Simulation summary

| formula | space group | case | functional | average volume per atom [A^3/atom] | experiment |
|---|---|---|---|---|---|
| CN₆O | Pnma, no. 62 | at 8 GPa | rVV10 | 10.2 | CN6O (Pnma) at ambient pressure: volume = 13.58 Å³/atom (150 K, diffraction) |
| Ge₂SiC | P4̄m2, no. 115 | - | GFN1-xTB (tight binding) | 18.0 | - |
| Hg₄Se₃Te | R3̄m, no. 166 | - | r²SCAN+rVV10 | 24.2 | - |
| LiH₃SO | C2/m, no. 12 | - | r²SCAN+D3(BJ) | 11.2 | - |
| Ba2AgCuTe2F2 | P-4m2 | at 2 GPa | LDA | 21.5 | - |
| W2Pt | I4/mcm | - | EAM (force field) | 15.9 | - |
| Ir₇Rh₂ | P3̄1m, no. 162 | - | optB88-vdW | 14.5 | - |
| WPd2Ag | P4/mmm | +1.5% biaxial strain in the (001) plane | rMS-RPBEl | 15.7 | - |
| LaAuZn₂Sn | I4mm, no. 107 | - | HISS | 22.2 | - |
| InGaN₂ | Cm, no. 8 | - | GGA-PBEsol | 13.3 | - |
| PbLa₂SnO₆ | R3, no. 146 | - | r²SCAN+rVV10 | 15.9 | - |
| Hf3B4 | Immm | - | GGA-PBEsol | 11.4 | - |